Within DFT (LDA), AgNa4F4Br (No. 8) is found to have a volume of 14.7 Å³/atom.
Within HSE06+D3(BJ), the hafnium zirconium tin selenide Hf2ZrSnSe8 (No. 156) (+1.2% shear strain between [11-20] and [0001]) is found to have a calculated smallest direct gap of 1.715 eV.
Within DFT-r2SCAN, wurtzite ZnTe (No. 186) is found to have a mean lattice thermal conductivity at 300 K of 16.82 W/(m K), a lattice thermal conductivity across the c axis at 300 K of 16.80 W/(m K), a lattice thermal conductivity along the c axis at 300 K of 16.86 W/(m K) and a mean lattice thermal conductivity at 300 K with a single isotope of each element of 17.44 W/(m K). In the lab, ZnTe (F-43m) shows a thermal conductivity of 18 W/(m K) (300 K), a thermal conductivity of 0.18 W/(cm K) (300 K, lattice part) and a thermal conductivity of 13.21 W/(m K) (295 K, photopyroelectric diffusivity and effusivity).
Within DFT-r2SCAN, Al3AgAs2Te2 (No. 115) (+1.6% biaxial strain in the (100) plane, other dimensions held) is found to have a calculated smallest direct gap of 1.209 eV.
Within DFT-HSE06, α-ZnP2 (P43212) (+4.5% shear strain between [001] and [100]) is found to have a calculated band gap of 2.16 eV. Measurements on unstrained ZnP2 (P41212) find a band gap of 2.18 eV (single crystal, 293 K).
Within DFT-r2SCAN, ilmenite-type MgGeO3 is found to have a calculated band gap of 4.69 eV. When MgGeO3 (Pbca) is measured, the optical gap is 5.68 eV (polycrystal, 295 K, diffuse reflectance).
GaB2N2P (I-4m2) was studied in PBEsol+D3(BJ), where its hole mass (harmonic mean over directions) equals 0.338 m_e.
the lead tin sulfide Pb3SnS4 (No. 38) (+0.8% biaxial strain in the (001) plane) was studied in rVV10, where its volume equals 26.9 Å³/atom.
Within DFT-HSE06, the zirconium titanium nitride Zr3TiN (No. 221) is found to have an energy of formation of -0.74 eV/atom.
Ga3N2P (P31m) was studied in PET-OMat-S (machine-learned potential), where its mean lattice thermal conductivity at 300 K equals 31.32 W/(m K), its lattice thermal conductivity across the c axis at 300 K equals 29.24 W/(m K), its lattice thermal conductivity along the c axis at 300 K equals 35.46 W/(m K) and its mean lattice thermal conductivity at 300 K with a single isotope of each element equals 32.32 W/(m K).
GePb4C4Sn (I-4) was studied in DFT-PBEsol, where its volume equals 19.9 Å³/atom.
Within DFT-HSE06, the strontium tin telluride SrSn5Te6 (No. 12) (remark: doubtful: it includes the strain energy of another functional's geometry) is found to have an energy of formation of -0.53 eV/atom.
Within r2SCAN+SOC, the lanthanum palladium silicide LaPdSi (No. 109) (+2.25% uniaxial strain along [110]) is found to have a volume of 22.6 Å³/atom.
Within DFT (LDA), the Mg-Zn compound Mg5Zn (No. 189) is found to have a volume of 19.8 Å³/atom.
Within DFT (LDA), SnInI2Br (No. 8) (remark: doubtful: it relaxed to a cell whose proportions differ from the given one's by over 8%) is found to have a mean electron mass of 0.54 m_e.
the V-Cr-Ni compound VCrNi8 (No. 83) was studied in DFT-PBEsol, where its lowest optical phonon at the zone centre (negative if imaginary) equals 165.2 cm⁻¹.